Computed values

Within r²SCAN, Al₂Ga₆P₅Sb₃ (No. 160) (ε_biax = +1.6% in the (11-20) plane) is found to have a volume of 24.0 Å3/atom.
Within PET-OMat-S (machine-learned potential), MoAs2 (Cmc21) (+1% biaxial strain in the (001) plane) is found to have a volume of 17.5 Å3/atom. Experiment gives unstrained MoAs2 (C2) a volume of 16.77 Å³/atom (diffraction).
Within GGA-PBEsol, Al₂Cu₂FeMnTi₂ (No. 115) is found to have a volume of 12.7 Å3/atom.
Within PET-OMat-S (machine-learned potential), Fe₂N₃NaSr₂ (No. 15) is found to have a volume of 16.2 Å3/atom.
AuLaSb₂Zn (No. 156) was studied in HSE, where its volume equals 27.9 Å3/atom.
Within r²SCAN, Ag₃As₂Cs₃ (No. 166) is found to have a volume of 33.4 Å3/atom.
Within r²SCAN, Nb₁₂Ta₂Ti (No. 87) (ε_[001] = -0.75%, uniaxial) is found to have a volume of 17.9 Å3/atom.
BV (No. 141) (at p = 10 GPa) was studied in SG4, where its volume equals 8.6 Å3/atom. Measurements on BV (Cmcm) at ambient pressure find a volume of 9.43 Å³/atom (diffraction).
Within DFT-LDA, AlPd₇ (No. 225) is found to have a volume of 14.1 Å3/atom.
Within rev-vdW-DF2, H3PS4 (Cm) is found to have a volume of 19.7 Å3/atom.
hcp Cu was studied in GFN1-xTB (tight binding), where its volume equals 14.0 Å3/atom. Measurements on Cu (Fm-3m) find a volume of 11.50 Å³/atom (diffraction).
Al₃Zr₅ (No. 140) (ε_[001] = -1.5%, uniaxial) was studied in EAM (force field), where its volume equals 21.4 Å3/atom.